Compound & Symmetry & System & Theory & Result & lab value \\
\hline
GaZn & P$\bar{6}$m2 & with the lattice vectors of CdZn & GGA-PBEsol & lowest zone-centre optic mode frequency (negative when imaginary) 36.50 cm⁻¹ & - \\
CsCl-type IrZr & - & - & revPBE & cell volume per atom 18.1 Å³/atom & volume = 18.26 Å³/atom (diffraction) \\
AlCuNiTi & P4mm & - & GGA-PBEsol & theoretical density 6.337 g/cm3; mean nearest-neighbor separation 2.519 Å; unit-cell edge length a 2.874 Å; lattice parameter c 6.254 Å; average of the 8 shortest interatomic distances from the Cu site 2.606 Å & - \\
CrO$_{7}$Sr$_{3}$Ta & I4mm & - & PBE+U & highest spin moment of any atom 2.870 μ_B & - \\